With DFT-PBE, we obtain for PdSe (P42/m) a V/N of 20.5 A^3/atom. In the lab, PdSe (P42/mbc) shows a volume of 19.50 Å³/atom (153 K, diffraction).
Calculations on AgAlO2 (P63/mmc) with PBE+D3(BJ) yield an electron effective mass m* of 0.47 m₀.